Calculated properties

PET-OMAD-S (machine-learned potential) run on LiMgN [F-43m] finished: modulus of rigidity (Hill average) = 81.61 GPa, VRH Young's modulus = 193.5 GPa, elastic stiffness c11 = 267.9 GPa, elastic stiffness c12 = 19.82 GPa, elastic stiffness c44 = 61.28 GPa, Poisson's ratio (Voigt–Reuss–Hill average) = 0.185
GW (G0W0 from PBE) run on RbBr [Fm-3m], on the lattice of RbI finished: calculated lowest direct bandgap = 6.684 eV; vs experimental value: unstrained RbBr (rocksalt, Fm-3m): band gap 7.4 eV
PET-OMAD-S (machine-learned potential) run on GeSi2 [P3m1] finished: modulus of rigidity (Hill average) = 47.50 GPa, VRH Young's modulus = 119.1 GPa, elastic stiffness c11 = 151.0 GPa, elastic stiffness c12 = 49.53 GPa, elastic stiffness c13 = 40.77 GPa, elastic stiffness c33 = 160.1 GPa
HSEsol run on gallium arsenide, shear strain of +0.75% between the [110] and [001] directions finished: calculated band gap Eg = 1.2 eV; vs experimental value: unstrained GaAs (zincblende, F-43m): band gap 1.42 eV (300 K, spectroscopic ellipsometry)
GGA-PBEsol run on IrRu [P-6m2] finished: bulk elastic modulus = 373 GPa
GGA-PBEsol run on Al [Fm-3m], +0.5% biaxial strain in the (110) plane (remark: doubtful: the k-mesh, or the interpolation on it, may be too coarse) finished: dimensionless electron–phonon coupling λel-ph = 0.414, electronic mean free path ℓ at 300 K = 22.62 nm; vs experimental value: unstrained Al (Fm-3m): electron–phonon coupling constant 0.4 (approximate)
GW (G0W0 from PBE) run on rock-salt RbCl [Fm-3m] finished: calculated band gap Eg = 7.9 eV; vs experimental value: band gap 8.29 eV
DFT-LDA run on ordered Sc0.5Al0.5N [R3m] (remark: doubtful) finished: direction-averaged hole mass mh (harmonic mean) = 3.944 m_e
DFT-LDA run on CaYGeH [P-6m2] finished: mean density of states in a window of roughly ±0.2 eV centred on EF = 0.128 states/eV per atom
HSE06@PBE run on ordered Sn0.5Ge0.5O2 [I-4m2], -1.5% (100) biaxial strain finished: calculated band gap Eg = 3.2 eV
PET-OMAD-S (machine-learned potential) run on half-Heusler LiMgP [F-43m] finished: modulus of rigidity (Hill average) = 40.96 GPa, VRH Young's modulus = 97.44 GPa, elastic stiffness c11 = 107.2 GPa, elastic stiffness c12 = 24.81 GPa, elastic stiffness c44 = 40.79 GPa, Poisson's ratio (Voigt–Reuss–Hill average) = 0.189
GGA-PBEsol run on D022 titanium trialuminide [I4/mmm], P = 3 GPa finished: mean density of states in a window of roughly ±0.2 eV centred on EF = 0.421 states/eV per atom, mean Fermi velocity ⟨vF⟩ = 4.695 10⁵ m/s, Drude ħω_p (rms average over x, y and z) = 4.297 eV, unscreened plasma energy in the basal plane = 4.420 eV, unscreened plasma frequency along c = 4.040 eV, (ρλ)_avg over directions = 14.20 10⁻¹⁶ Ω m²